1. ScHf₂N (space group P6₃/mmc, no. 194), biaxially strained by +3% in the (101̄0) plane: PET-MAD-S 1.6 (machine-learned potential) volume 19 Å3/atom
2. ZrS₃ (space group P2₁/m, no. 11), [001] axis strained uniaxially by -1.5%: r2SCAN+D3(BJ) volume 21 Å3/atom
3. Co₅Ge (space group P3̄m1, no. 164), at a pressure of 10 GPa: r²SCAN volume 11 Å3/atom
4. Ga₂LaAg₃O₆ (space group C2/m, no. 12): PET-OMat-S (machine-learned potential) volume 15 Å3/atom
5. pyrochlore Mo₂Y₂O₇, biaxially strained by +2% in the (001) plane: r²SCAN volume 13 Å3/atom; vs expt.: unstrained Mo2Y2O7 (Fd-3m): volume = 12.17 Å³/atom (diffraction)
6. Al₇GaN₂As₆ (space group Pm, no. 6): PET-OMAD-S (machine-learned potential) volume 19 Å3/atom
7. Ti₄MgCaO₁₀ (space group Amm2, no. 38), [001] axis strained uniaxially by -0.5%: r²SCAN volume 14 Å3/atom
8. Sn₃Cd₂ZnV (space group C2/m, no. 12): r²SCAN (remark: not the ground state; doubtful) volume 23 Å3/atom
9. Pt₂Ge₃ (space group P6₃/mmc, no. 194): PET-OMat-S (machine-learned potential) volume 18 Å3/atom
10. tetragonal CHN, at a pressure of 4 GPa: rVV10 volume 10 Å3/atom
11. Hg₄SSe₂Te (space group Pmm2, no. 25): GGA-PBEsol volume 29 Å3/atom
12. Ta3Nb2Al6 (space group Cmmm): GGA-PBEsol volume 16 Å3/atom
13. ScRu2 (space group Fd-3m): vdW-DF-cx volume 16 Å3/atom
14. BaSb₇O₉ (space group P4/mmm, no. 123): PET-OMAD-S (machine-learned potential) volume 16 Å3/atom
15. V₂Lu (space group P6/mmm, no. 191): GGA-PBEsol volume 17 Å3/atom
16. AgAu (space group I4₁/amd, no. 141), I41/amd before relaxation: SCAN volume 17 Å3/atom
17. NiTa₂VSi₄ (space group Pmm2, no. 25), at a pressure of 3 GPa: HSE12s volume 14 Å3/atom
18. Zn₂YAl (space group Fm3̄m, no. 225): r²SCAN volume 18 Å3/atom
19. MgSr₂Cl₆ (space group C2/m, no. 12): PBEsol+D3(BJ) volume 23 Å3/atom
20. AlZn₂AgTe₄ (space group I4̄2m, no. 121): r2SCAN+rVV10 volume 29 Å3/atom
21. Zr₂HfBa₃P₆ (space group C2/m, no. 12): r²SCAN volume 25 Å3/atom
22. Co₆Rh (space group C2/m, no. 12), biaxially strained by +0.5% in the (001) plane: PET-OMat-S (machine-learned potential) volume 12 Å3/atom
23. ZnCu₂GeTe₄ (space group I4̄, no. 82), at a pressure of 4.5 GPa: r²SCAN volume 25 Å3/atom
24. CuAuPd₆ (space group P4/mmm, no. 123), [001] axis strained uniaxially by -1.2%: EAM (force field) volume 15 Å3/atom
25. C₂₂F₁₄ (space group P2₁/c, no. 14), biaxially strained by -2% in the (010) plane: r2SCAN+D3(BJ) volume 11 Å3/atom; vs expt.: unstrained C22F14 (P21/c): volume = 11.07 Å³/atom (173 K, diffraction)
26. SnPb₂HgS₄ (space group C2/m, no. 12): r²SCAN volume 25 Å3/atom
27. CrNb₈ (space group I4/mmm, no. 139): LDA volume 16 Å3/atom
28. Rh₂Mn₂Ba₂As₃P (space group C2, no. 5): GGA-PBEsol volume 20 Å3/atom
29. PdHf₂N (space group Cmcm, no. 63), [100] axis strained uniaxially by +3%: GGA-PBEsol volume 15 Å3/atom
30. SbGaF₆ (space group R3̄, no. 148): r2SCAN+D3(BJ) volume 14 Å3/atom
31. Mn₃V (space group Pm3̄m, no. 221): MACE-MPA-0 (machine-learned potential) volume 11 Å3/atom
32. Zn₂HgSnS₄ (space group I4̄2m, no. 121), biaxially strained by -3% in the (001) plane: GGA-PBEsol volume 23 Å3/atom